DFT results

crystal; symmetry; case; method; remark; result; expt.
RuInF6; R-3m, #166; -; optPBE-vdW; not the ground state; formation energy per atom -2.0 eV/atom; -
Ba2AuCuBi2; P-6m2, #187; at 6 GPa; SevenNet-l3i5 (machine-learned potential); -; atomic volume 29 Å3/atom; -
LuVBiO; Pmma, #51; -; HSE06; -; magnetization M 0.0 μB per atom; -
USn; Pm-3m, #221; -; LDA; -; "electronic density of states near the Fermi level (within about 0.2 eV) 3.568 states/eV per atom; average electron speed at the Fermi level 1.291 10⁵ m/s; spin polarization ratio near the Fermi energy 62.71 %; maximum atom-resolved spin moment 2.173 Bohr magnetons"; -
orthorhombic ferrous disulfide; -; -; PBEsol; -; atomic volume 13 Å3/atom; volume = 13.61 Å³/atom (diffraction)
V5Al2C3; R-3m, #166; +1.5% shear strain between [1-100] and [11-20]; HSE06; -; calculated band-gap energy 0.0 eV; -
diiron trisulfide; C2/m, #12; -; BLYP; doubtful: it includes the strain energy of another functional's geometry; formation energy per atom -0.3 eV/atom; -
FeGaI6; Cm, #8; at 1 GPa; HSE06+D3; -; maximum atom-resolved spin moment 3.810 Bohr magnetons; -
cubic double perovskite barium yttrium niobate; -; +2.4% biaxial strain in the (001) plane, other dimensions held; HSE06@PBE; -; calculated band-gap energy 4.7 eV; unstrained Ba2YNbO6 (Fm-3m): band gap = 3.8 eV (powder, diffuse reflectance)
Nb9Ir; C2/m, #12; -; PBEsol; -; d_avg (Nb site to first-shell neighbours) 2.951 angstrom; -
Ba2Pb2As2O; I4/mmm, #139; -; MACE-MPA-0 (machine-learned potential); -; "shear modulus (VRH average) 20.87 GPa; VRH Young's modulus 53.23 GPa; elastic stiffness c11 75.72 GPa; elastic stiffness c12 28.44 GPa; elastic stiffness c13 20.45 GPa; elastic stiffness c33 67.08 GPa"; -
WZ gallium monoarsenide; -; -3% biaxial strain in the (11-20) plane; LDA; -; atomic volume 22 Å3/atom; unstrained GaAs (F-43m): volume = 22.59 Å³/atom (diffraction)
diyttrium triselenide; Ia-3, #206; -; MACE-MPA-0 (machine-learned potential); -; "shear modulus (VRH average) 22.10 GPa; VRH Young's modulus 57.65 GPa; elastic stiffness c11 75.94 GPa; elastic stiffness c12 35.72 GPa; elastic stiffness c44 23.53 GPa; Poisson's ratio (Voigt–Reuss–Hill average) 0.304"; -
MnGeSb2O8; Cmmm, #65; -; HSE06; not the ground state; atomic volume 11 Å3/atom; -
Ag2GaO4; I41/a, #88; -; rMS-RPBEl; -; calculated band-gap energy 0.0 eV; -
Ba3SrMg4; P4/mmm; +3% uniaxial strain along [001], other dimensions held; PBEsol; -; "electronic density of states near the Fermi level (within about 0.2 eV) 0.866 states/eV per atom; tension-positive uniaxial stress 0.603 GPa"; -
Y2PdMn3Ga4; P-4m2, #115; -; PET-OMat-S (machine-learned potential); -; atomic volume 18 Å3/atom; -
cubic double perovskite barium zinc tungstate; -; -; r2SCAN+rVV10; doubtful; hole conductivity effective mass (directional harmonic mean) 0.832 m0; -
Zr3Nb2Se10; C2/m, #12; -; rev-vdW-DF2; -; atomic volume 24 Å3/atom; -
CuRhNi2Al2; Amm2, #38; -; MACE-MPA-0 (machine-learned potential); -; K0 156 GPa; -
ZnCuSn2O6; R3, #146; -; MACE-MPA-0 (machine-learned potential); -; K0 170 GPa; -
Mn2Au4Cu3; C2/m, #12; -; LDA; -; "electronic density of states near the Fermi level (within about 0.2 eV) 0.368 states/eV per atom; spin polarization ratio near the Fermi energy -14.52 %; maximum atom-resolved spin moment 3.689 Bohr magnetons"; -
Be2AlGaSi2As6; P1, #1; -; M05; -; calculated band-gap energy 2.4 eV; -
InAl3P3Sb; Pmm2; +2% uniaxial strain along [001]; rSCAN; -; "energy difference ΔE with respect to the unstrained lattice 2.170 meV atom⁻¹; tension-positive uniaxial stress 1.541 GPa"; -